Simulation summary

formula & space group & theory & volume per atom [Å³/atom] & experimental value \\
\hline
Rb2AgTaS4 & Fddd & r2SCAN+rVV10 & 29.0 & volume 29.64 Å³/atom (diffraction) \\